DFT results

A (111)-oriented surface of fluorite-type platinum dialuminide (17.0 Å slab) was studied in DFT (PBE) (remark: doubtful: it includes the strain energy of another functional's geometry), where its E_surf equals 1.22 J/m^2.

Within DFT-LDA, P(C) in tetragonal Si3C (P-4m2, tetragonal) (1 in every 8 substituted) is found to have an average DOS within approximately ±0.4 eV of the Fermi level of 0.104 states/eV per atom.

monoclinic LuLa2Cs3S6 (C2/m, monoclinic) was studied in DFT (PBEsol), where its v_L (polycrystal) equals 3.897 km/s, its polycrystalline transverse sound velocity equals 2.199 km/s and its Debye temperature (elastic) equals 234.7 K.

Si(Al) (site 2 of 3) in trigonal Al3Ga5Se8 (P3m1, trigonal) (1 in every 12 substituted) was studied in r2SCAN+D3(BJ) (remark: doubtful: the moment doesn't fit the electron count, so bands are partly filled on this k-mesh), where its M_tot per cell equals 0.771 μB and its largest atomic spin magnetic moment equals 0.104 μB.

monoclinic AlGa3O6 (Cm, monoclinic) was studied in r2SCAN meta-GGA, where its hole effective mass m_h* harmonically averaged over directions equals 3.408 m₀.

A (001)-oriented surface of alpha-tantalum (13.1 Å slab) was studied in EAM (force field), where its E_surf equals 2.03 J/m^2. Experimentally, Ta (bcc, Im-3m) has a mean surface energy of 2.8 J/m².

orthorhombic Pd2Zn3Ca (Cmmm, orthorhombic) was studied in DFT (PBE), where its average volume per atom equals 17.9 Å3/atom.

A (111)-oriented surface of L12 Pt3Ti (Pm-3m, cubic) (9.0 Å slab) was studied in DFT (PBE) (remark: doubtful: it includes the strain energy of another functional's geometry), where its E_surf equals 1.61 J/m^2.

A sheet of Ge2SeTe (P21/m) (1 layer) was studied in rev-vdW-DF2, where its average nearest-neighbor distance equals 2.654 Å, its vertical distance between the top and bottom atoms equals 8.777 Å, its lattice parameter along the a axis equals 4.081 Å and its b-axis lattice constant equals 4.297 Å.

A (10-10)-oriented surface of AlN (aluminum nitride) (8.1 Å slab) was studied in MS2, where its E_vac − E_CBM equals 2.96 eV. In the lab, AlN (P63mc) shows an electron affinity of 1.9 eV.

A (11-20)-oriented surface of trigonal GeMg2Se3 (P-3m1, trigonal) (7.9 Å slab) was studied in DFT (PBE), where its calculated band gap E_g equals 1.23 eV.

Within DFT (PBEsol), H(i)^× in cubic NbO (niobium monoxide) (Pm-3m, cubic) (24-atom supercell) is found to have an average DOS within approximately ±0.4 eV of the Fermi level of 0.371 states/eV per atom.

Within DFT (PBEsol), InGaAlAs3 (P3m1) is found to have a stiffness matrix element C44 of 30.16 GPa, a ν_H of 0.277, a Vickers hardness (empirical model) of 5.199 GPa, a v_L (polycrystal) of 4.768 km/s, a polycrystalline transverse sound velocity of 2.650 km/s and a Debye temperature (elastic) of 302.0 K.

Within PBE+D3(BJ), a (010)-oriented surface of orthorhombic cadmium diphosphide (5.5 Å slab) is found to have a calculated direct band gap of 0.944 eV. When bulk CdP2 (P43212) is measured, the band gap is 2.02 eV (single crystal, 293 K).

A (100)-oriented surface of tetragonal NbP (niobium phosphide) (I41md, tetragonal) (10.0 Å slab) was studied in DFT (PBEsol), where its E_surf equals 2.97 J/m^2.

Within DFT (PBEsol), Vac(Ta)^× in tetragonal Ru6NbTa (P4/mmm, tetragonal) (32-atom supercell, referenced to the pure elements) is found to have a formation energy of 4.94 eV.

A (11-20)-oriented surface of rhombohedral Al2AsBi (R3m, rhombohedral) (4.2 Å slab) was studied in DFT (PBEsol), where its E_vac − E_CBM equals 3.63 eV.

C(i)^× in monoclinic Al6WTi (C2/m, monoclinic) (24-atom supercell, referenced to the pure elements) was studied in r2SCAN meta-GGA, where its formation energy equals 1.37 eV.

trigonal GaIn2SbAs2 (P3m1, trigonal) was studied in r2SCAN meta-GGA, where its lattice parameter along the a axis equals 4.324 Å and its unit-cell edge length c equals 21.27 Å.

A (110)-oriented surface of TiN (titanium nitride) (6.0 Å slab) was studied in DFT (PBEsol) (remark: doubtful: it includes the strain energy of another functional's geometry), where its E_surf equals 3.02 J/m^2.

Within PET-OMat-S (machine-learned potential), P substituting for Si (site 1 of 15) in GeSi15 (P3m1) (1 in 45) is found to have a substitution energy E_sub of 0.15 eV.

A neutral N vacancy (site 4 of 8) in SnGe3Si2N8 (Pm) (28-atom cell) was studied in LAK (remark: doubtful), where its M_tot per cell equals 0.500 μB and its largest atomic spin magnetic moment equals 0.121 μB.

Within r2SCAN+SOC, orthorhombic Pt2SiGe (Pmc21, orthorhombic) (remark: doubtful: it includes the strain energy of another functional's geometry) is found to have a ΔH_mix relative to PtSi (Pnma) and PtGe (Pnma) of 14.77 meV atom⁻¹.

Within revPBE, tetragonal HfCo2Si2 (I4/mmm, tetragonal) is found to have an average volume per atom of 13.6 Å3/atom.